Calculated properties

[r²SCAN] Al4SSe3 (space group P3m1), +1.5% biaxial strain parallel to (0001): hole mass (harmonic mean over directions) = 0.482 m_e
[PBE] CLa6Mg15Mn8 (space group Fm-3m): volume = 23.1 Å³ per atom
[HSE06@PBE] InGaO3 (space group R3c), +1.6% uniaxial strain along [11-20], other dimensions held: calculated band gap = 3.18 eV [experiment: unstrained InGaO3 (β-Ga2O3 type, C2/m): band gap = 3.3 eV (approximate)]
[PBE+D3(BJ)] BrClV (space group Cm): largest spin moment on one atom = 2.324 μB
[PBEsol] Li2CoCl4 (space group Cmmm), +1.5% uniaxial strain along [010], other dimensions held: net magnetic moment = 0.43 μB per atom [experiment: unstrained Li2CoCl4 (Cmmm): saturation moment per atom = 0.34 μB (powder, in a saturating field, 2.5 K, SQUID magnetisation at 70 kOe)]
[GFN1-xTB (tight binding)] CGe2Si (space group P-4m2), +1.5% [100] uniaxial strain: volume = 18.1 Å³ per atom
[LDA] Al2GaInP4 (space group P3m1): volume = 21.1 Å³ per atom
[PBE+D3(BJ)] ClSbV (space group P3m1), at the lattice parameters of TaSbCl: mean Fermi velocity = 1.942 10⁵ m/s, largest spin moment on one atom = 0.947 μB
[rev-vdW-DF2] nickel hexathiohypodiphosphate (space group C2/m): largest spin moment on one atom = 1.037 μB [experiment: ordered moment = 1.05 μB (monoclinic layered honeycomb, for Ni, quoted from earlier experiment)]
[rev-vdW-DF2] HfTiW2Si4 (space group Pmm2): formation energy = -0.20 eV per atom
[r²SCAN] Sr2BiTaO6 (space group Pmm2): hole mass (harmonic mean over directions) = 1.176 m_e
[r²SCAN] HfO9Sr3Zr2 (space group P4/mmm), +2% [001] uniaxial strain: volume = 14.3 Å³ per atom